First-principles data

Pt2Si (I4/mmm), -1% uniaxial strain along [001]; r2SCAN+SOC; volume per atom 15.4 Å³/atom; vs expt.: unstrained Pt2Si (I4/mmm): volume = 15.49 Å³/atom (diffraction)
Mg2CuAu4 (I4/mmm); HSEsol (remark: doubtful); electronic density of states near the Fermi level (within about 0.2 eV) 0.267 states/eV per atom
Mo2Nb3N5 (P-6m2); PBEsol; lowest zone-center optical phonon frequency (negative if imaginary) 101.4 cm⁻¹; ab-plane electron-phonon resistivity at 300 K 63.71 μΩ-cm; phonon-limited electrical resistivity ρ_c at 300 K 133.0 μΩ-cm; electron-phonon coupling strength λ 1.363; mean free path l_e of conduction electrons at 300 K 2.484 nm
ordered In0.6Al0.4As (R3m), uniaxial strain ∥ [0001]: +4.5%; PBEsol (remark: without LO-TO splitting); maximum zone-center phonon frequency (no LO-TO splitting) 337 cm⁻¹
Ti3HfCN3 (P4/mmm); SevenNet-l3i5 (machine-learned potential); lowest zone-center optical phonon frequency (negative if imaginary) 142.5 cm⁻¹
Zn2GeO4 (Cmmm); OFR2; volume per atom 10.4 Å³/atom; vs expt.: Zn2GeO4 (R-3): volume = 13.41 Å³/atom (diffraction)
PtAg3 (Pm-3m), uniaxial strain ∥ [001]: -1%; HISS; theoretical E_gap 0.00 eV
γ-Ni2SiO4, -1.5% isotropic strain within the (111) plane; LDA+U; magnetization M 0.57 μ_B/atom
ZrLiSi (P-6m2); PBEsol; electronic density of states near the Fermi level (within about 0.2 eV) 0.640 states/eV per atom; mean Fermi speed 2.645 10⁵ m/s; shear modulus (VRH average) 75.96 GPa; polycrystalline Young's modulus (Hill) 183.7 GPa; elastic stiffness constant C11 204.5 GPa; elastic stiffness constant C12 39.14 GPa
Y2Lu2O (P4/mmm); r2SCAN; resistivity ρ at 300 K 81.2 μΩ-cm
MgScRuCu (F-43m); LDA; electronic density of states near the Fermi level (within about 0.2 eV) 0.302 states/eV per atom; mean Fermi speed 3.963 10⁵ m/s
SnSe2 (P6_3/mmc); rVV10; R(589 nm) 37.72 %; real part of the complex refractive index at 589 nm 2.059; real part of the complex refractive index at 193 nm 0.814; extinction coefficient κ (λ = 193 nm) 1.839; vs expt.: SnSe2 (P-3m1): refractive index = 2.88 (along c)